Computed values

r2SCAN+U, with HSE06's ε∞ gives Ba$_{2}$MnTiO$_{5}$ (Ima2, no. 46) a static k value of 21.6. r2SCANh predicts that BeCdSi$_{2}$P$_{4}$ (I$\bar{4}$, no. 82) has a static k value of 10.6. r2SCANh predicts that Rb$_{2}$MoO$_{4}$ (C2/m, no. 12) has a static k value of 6.4. r2SCAN, with HSE06's ε∞ gives Li$_{2}$MnSnSe$_{4}$ (I$\bar{4}$, no. 82) a static k value of 7.6. r2SCANh predicts that Bi2Ga4O9 (Pbam) has a static k value of 17.6. r2SCAN+U, with HSE06's ε∞ predicts that Mg$_{2}$NiNb$_{2}$O$_{8}$ (C2/c, no. 15) has a static k value of 14.9. r2SCAN predicts that CaY$_{2}$O$_{4}$ (Fd$\bar{3}$m, no. 227) has a static k value of 12.6. r2SCAN+rVV10 predicts that MgGa$_{2}$SiN$_{4}$ (Pmn2$_{1}$, no. 31) has a static k value of 9.0. r2SCAN+U gives Li$_{3}$Co$_{2}$GaO$_{6}$ (C2/m, no. 12) a static k value of 13.4. PBE0 gives Ca$_{3}$Al$_{2}$O$_{6}$ (I4/mmm, no. 139) a static k value of 15.9. When Ca3Al2O6 (Pa-3) is measured, the static permittivity is 14.5 (ceramic, microwave frequency, sintered at 1425 C). r2SCAN+U, with HSE06's ε∞ gives Cu$_{2}$Sc$_{2}$O$_{5}$ (Pna2$_{1}$, no. 33) a static k value of 14.7. r2SCAN predicts that Ruddlesden-Popper SrSm$_{2}$Al$_{2}$O$_{7}$ has a static k value of 19.1. When SrSm2Al2O7 (alloy, I4/mmm) is measured, the static permittivity is 21.3 (microwave dielectric measurement).